Crystal; Symmetry; expt.; Theory; Result
rhombohedral AgAsSe2; R-3m; a = 3.915, c = 20.376 Å (diffraction); r²SCAN-L; "lattice parameter along the a axis 3.908 angstrom; lattice constant c 19.759 angstrom"
LaCuOSe; P4/nmm; a = 4.067, c = 8.797 Å (powder, X-ray diffraction); SCAN; "lattice parameter along the a axis 4.042 angstrom; lattice constant c 8.797 angstrom"
chalcopyrite copper indium telluride; -; a = 6.188, c = 12.406 Å (chalcopyrite); DFT (r2SCAN); "lattice parameter along the a axis 6.238 angstrom; lattice constant c 12.449 angstrom"
antifluorite beryllium carbide; -; a = 4.34 Å (CaF2 type); PBE0; lattice parameter along the a axis 4.306 angstrom
Cu3Au-type Cu3Pd; -; a = 3.662 Å (α', ordered Cu3Au type); r²SCAN-L; lattice parameter along the a axis 3.698 angstrom
YbPO4; I41/amd; a = 6.809, c = 5.964 Å (diffraction); HSE06+D3; "lattice parameter along the a axis 6.790 angstrom; lattice constant c 5.942 angstrom"
AlO(OH); Pmn21; a = 2.83 Å (single crystal, 295 K, single-crystal X-ray diffraction, on the paper's own axes); DFT (PBEsol); "lattice parameter along the a axis 2.841 angstrom; lattice parameter b 4.198 angstrom; lattice constant c 4.709 angstrom"
cubic BaSrTi2O6 (BST50); Fm-3m; -; AM05; lattice parameter along the a axis 7.876 angstrom
tetragonal Rh2SnV; I4/mmm; a = 4.062, c = 7.291 Å (tetragonally distorted Heusler); rVV10; "lattice parameter along the a axis 4.109 angstrom; lattice constant c 7.453 angstrom"
C16 NiZr2; -; a = 6.49, c = 5.27 Å (CuAl2 type); r²SCANh; "lattice parameter along the a axis 6.435 angstrom; lattice constant c 5.299 angstrom"
hexagonal Ga3Ge2Nd3O10S3; P-62c; a = 10.016, c = 7.337 Å (hexagonal, single crystal); DFT (r2SCAN); "lattice parameter along the a axis 10.060 angstrom; lattice constant c 7.357 angstrom"
monoclinic BBr3O7Pb7; C2/c; -; DFT (LDA); "lattice parameter along the a axis 15.756 angstrom; lattice parameter b 8.816 angstrom; lattice constant c 20.850 angstrom; angle between the a and c axes 96.89 °"
orthorhombic LiMgO4V; Cmcm; a = 5.628, b = 8.612, c = 6.238 Å (293 K, diffraction, on the paper's own axes); DFT (r2SCAN); "lattice parameter along the a axis 5.624 angstrom; lattice parameter b 8.571 angstrom; lattice constant c 6.216 angstrom"
tetragonal ThOTe (thorium oxytelluride); P4/nmm; a = 4.11, c = 7.52 Å; vdW-DF3-opt2; "lattice parameter along the a axis 4.130 angstrom; lattice constant c 7.564 angstrom"
tetragonal cesium superoxide; -; a = 4.459, c = 7.332 Å (290 K, time-of-flight neutron powder diffraction); RPBE; "lattice parameter along the a axis 4.646 angstrom; lattice constant c 7.677 angstrom"
sulvanite Cu3S4V; P-43m; a = 5.38 Å (H2_4, diffraction); DFT (PBE); lattice parameter along the a axis 5.435 angstrom
HgCl; I4/mmm; a = 4.459, c = 11 Å (tetragonal); DFT (PBE); "lattice parameter along the a axis 4.780 angstrom; lattice constant c 11.046 angstrom"
wurtzite-stannite copper cadmium germanium sulfide; Pmn21; a = 7.705 Å (powder X-ray diffraction, on the paper's own axes); SCAN; "lattice parameter along the a axis 7.681 angstrom; lattice parameter b 6.529 angstrom; lattice constant c 6.281 angstrom"
rock-salt scandium nitride; -; a = 4.501 Å (rock-salt, relaxed); DFT (PBE); lattice parameter along the a axis 4.511 angstrom
L12 Rh3Zr; -; a = 3.926 Å (Cu3Au type); BEEF-vdW; lattice parameter along the a axis 3.975 angstrom
α-diniobium carbide; Pnma; -; DFT (PBE); lattice parameter along the a axis 10.963 angstrom
CeS; Fm-3m; a = 5.778 Å (cubic); DFT (r2SCAN); lattice parameter along the a axis 5.808 angstrom
orthorhombic CaTaO2N (calcium tantalum oxynitride); Pmc21; -; r²SCAN0; "lattice parameter along the a axis 7.756 angstrom; lattice parameter b 5.543 angstrom; lattice constant c 5.643 angstrom"
rock-salt RbI; Fm-3m; a = 7.34 Å (298 K); revPBE+D3; lattice parameter along the a axis 7.382 angstrom
orthorhombic Re2O7 (rhenium(VII) oxide); P212121; a = 5.448, b = 12.508, c = 15.196 Å (diffraction, on the paper's own axes); vdW-DF-cx; "lattice parameter along the a axis 5.466 angstrom; lattice parameter b 12.556 angstrom; lattice constant c 15.550 angstrom"
cubic HoIr2; Fd-3m; a = 7.503 Å (diffraction); vdW-DF-cx; lattice parameter along the a axis 7.480 angstrom
SrFe2As2; I4/mmm; a = 3.924, c = 12.364 Å (diffraction); hybrid DFT (HSE06); "lattice parameter along the a axis 3.993 angstrom; lattice constant c 13.010 angstrom"
hexagonal Sc5Sn3; P63/mcm; a = 8.35, c = 6.055 Å (diffraction); PBE+D3; "lattice parameter along the a axis 8.355 angstrom; lattice constant c 5.992 angstrom"
face-centered cubic rhodium; -; a = 3.8 Å (cubic close packed, electrolytically deposited); RPBE; lattice parameter along the a axis 3.853 angstrom
hexagonal close-packed osmium; -; a = 2.735, c = 4.319 Å (hcp, 298 K); PBE+D3; "lattice parameter along the a axis 2.737 angstrom; lattice constant c 4.321 angstrom"
farringtonite Mg3(PO4)2; P21/c; a = 5.077, b = 8.231, c = 8.833 Å (monoclinic alpha phase, powder XRD, on the paper's own axes); vdW-DF-cx; "lattice parameter along the a axis 5.112 angstrom; lattice parameter b 8.273 angstrom; lattice constant c 8.887 angstrom; angle between the a and c axes 121.19 °"
hexagonal AuGeY; P63mc; a = 4.41, c = 7.309 Å (diffraction); LAK; "lattice parameter along the a axis 4.479 angstrom; lattice constant c 7.509 angstrom"